DFT results

Task: estimate the HISS result for the (10-10) facet of magnesium lead sulfide MgPb2S3 (P-3m1, No. 164) (d_slab = 13.8 Å).
Answer: calculated direct band gap 1.956 eV

Task: estimate the DFT-HSE06 result for YNi2SiP (I4mm, No. 107) (remark: doubtful: it includes the strain energy of another functional's geometry).
Answer: heat of formation -1.06 eV atom⁻¹

When MgWO4 (P2/c) is measured, the volume is 11.00 Å³/atom (diffraction).
Q: What does DFT-r2SCAN give for MgWO4 (I41/a)?
A: The cell volume per atom is 10.9 Å3/atom.

Q: What does r2SCAN+rVV10 give for the (110) facet of Mg-Sc-Ni compound Mg4Sc5Ni (P4/mmm, No. 123) (d_slab = 9.0 Å) (remark: doubtful: it includes the strain energy of another functional's geometry)?
A: The E_surf is 1.27 J m⁻².

Task: estimate the DFT-HSE06 result for the (10-10) facet of Sr-Rh-Ga compound Sr6RhGa2 (P-62m, No. 189) (d_slab = 22.9 Å).
Answer: electron work function 2.42 eV

Task: estimate the TM result for Nb2NiSi2 (Immm).
Answer: DOS near E_F (about ±0.4 eV) 0.345 states/eV per atom

Task: estimate the rVV10 result for the Zr_Ta defect in 2Ha-TaSe2 (doped with 7.14% zirconium) (remark: doubtful: the cells may differ in a second way, such as a distortion that only some of them made, so their differences needn't come from the stated change).
Answer: DOS near E_F (about ±0.4 eV) 0.654 states/eV per atom

Q: What does DFT-r2SCAN give for the (010) facet of Sr-Al-Sn compound Sr3Al2Sn4 (C2/m, No. 12) (d_slab = 4.5 Å)?
A: The valence band maximum below the vacuum level is 3.58 eV.

Q: What does r2SCAN+rVV10 give for the (010) facet of nickel aluminum phosphide Ni2AlP (P2_1/c, No. 14) (d_slab = 13.6 Å) (remark: doubtful: it includes the strain energy of another functional's geometry)?
A: The E_surf is 1.81 J m⁻².

Task: estimate the r2SCAN+SOC result for the neutral Ag_Au defect in Au-Ag compound AuAg2 (I4_1/amd, No. 141) (cell size N_atoms = 24).
Answer: DOS near E_F (about ±0.4 eV) 0.290 states/eV per atom

Task: estimate the DFT-r2SCAN result for the (100) facet of Y-Ru-Ni compound Y4Ru3Ni (I4/mmm, No. 139) (d_slab = 7.1 Å).
Answer: E_surf 1.67 J m⁻²

Q: What does DFT-r2SCAN give for the Ru-Co compound Ru3Co (P6_3/mmc, No. 194)?
A: The DOS near E_F (about ±0.2 eV) is 0.896 states/eV per atom.

Q: What does OFR2 give for Sc4BiTeS2 (Pmmm, No. 47)?
A: The DOS near E_F (about ±0.4 eV) is 0.637 states/eV per atom.

Q: What does OFR2 give for the neutral Sc_i defect in magnesium scandium hafnium oxide MgSc2HfO6 (R3, No. 146) (40-atom supercell, referenced to the pure elements) (remark: doubtful: it includes the strain energy of another functional's geometry)?
A: The E_form is 3.09 eV.

Q: What does WC give for the Sb_Ti defect in tialite (Al2TiO5) (sublattice concentration 1/6) (remark: doubtful: it includes the strain energy of another functional's geometry)?
A: The energy of substitution is 7.74 eV.

Task: estimate the DFT-HSE06 result for Sb substituting for Te (site 1 of 3) in a sheet of W2SeTe3 (1 in 18) (remark: doubtful).
Answer: electron work function 4.74 eV

In the lab, In3PAs2 (alloy, F-43m) shows a band gap of 0.7 eV (0 K, transmission edge and photoluminescence).
Q: What does DFT-PBEsol give for In3PAs2 (P-3m1, No. 164)?
A: The calculated band gap is 0.00 eV.

Task: estimate the HISS result for the (001) facet of Ir-Co compound IrCo (I4_1/amd, No. 141) (d_slab = 5.6 Å).
Answer: magnetic moment per atom 1.76 μB/atom

Task: estimate the SCAN+rVV10 result for a neutral N vacancy (site 8 of 8) in Y3Sc2In3N8 (Cm) (32-atom cell, from the pure elements) (remark: doubtful: it includes the strain energy of another functional's geometry).
Answer: E_form 3.02 eV

Task: estimate the DFT-r2SCAN result for CrB (Cmcm).
Answer: DOS near E_F (about ±0.2 eV) 0.613 states/eV per atom and average Fermi velocity 3.569 10⁵ m/s

Q: What does SevenNet-0 (machine-learned potential) give for the neutral V_Ni defect (4-fold site) in Y-Ru-Ni-Ga compound Y2RuNi3Ga4 (P-4m2, No. 115) (30-atom supercell, referenced to the pure elements)?
A: The E_form is 1.13 eV.

Q: What does PBEsol+DMFT give for the Co-Ni-Cu compound CoNi5Cu10 (Cmmm, No. 65)?
A: The largest screened d-shell local moment in the paramagnetic phase is 1.335 Bohr magnetons, the largest instantaneous d-shell moment m_inst is 1.710 Bohr magnetons and the mass enhancement factor is 2.617.

Q: What does DFT-r2SCAN give for the (100) surface of LaNiBN (P4/nmm) (5.6 Å film)?
A: The avg. NN distance r_NN is 1.833 angstrom, the slab thickness between the outermost nuclei is 3.675 angstrom and the smallest interatomic separation is 1.368 angstrom.

Task: estimate the DFT-r2SCAN result for the neutral V_C defect in GeSiC (P-3m1, No. 164) (cell size N_atoms = 24).
Answer: DOS near E_F (about ±0.4 eV) 0.143 states/eV per atom

Task: estimate the optPBE-vdW result for the (0001) facet of Mn-Au compound MnAu3 (P6_3/mmc, No. 194) (d_slab = 4.7 Å) (remark: not the ground state).
Answer: magnetic moment per atom 1.12 μB/atom

Q: What does r2SCAN+rVV10 give for the (001) facet of La-Pt-Pd compound La2PtPd2 (Immm, No. 71) (d_slab = 4.0 Å)?
A: The E_surf is 1.75 J m⁻².

Q: What does BEEF-vdW give for the neutral V_Ga defect in Y-Co-Ga compound Y2Co2Ga (P4/mbm, No. 127) (30-atom supercell, referenced to the pure elements) (remark: doubtful: it includes the strain energy of another functional's geometry)?
A: The E_form is 2.24 eV.

Q: What does DFT-PBEsol give for a (110) thin film of Cr-Zn compound CrZn4 (around 13 Å thick, {210} surface in the parent cubic setting)?
A: The DOS near E_F (about ±0.2 eV) is 0.392 states/eV per atom and the spin polarization P close to the Fermi level is -13.04 %.

Q: What does DFT-r2SCAN give for Si2C3 (Cm)?
A: The lattice parameter a is 10.12 angstrom, the b-axis lattice constant is 2.991 angstrom, the c-axis lattice parameter is 7.337 angstrom, the volumetric mass density is 3.173 g/cm³, the avg. NN distance r_NN is 1.717 angstrom and the angle β between the conventional lattice vectors a and c is 119.6 °.

Task: estimate the DFT-r2SCAN result for Ga6Al3As5TeSb3 (P3, No. 143) (far configuration).
Answer: shortest Te···Te pair distance d_min 7.819 angstrom

Q: What does BEEF-vdW give for Mg2NiSO3 (Amm2, No. 38)?
A: The cell volume per atom is 11.6 Å3/atom.

Q: What does HSE12s give for the (100) facet of Ni-Cu-Al compound Ni4Cu3Al (I4/mmm, No. 139) (d_slab = 3.6 Å)?
A: The calculated band gap is 0.00 eV.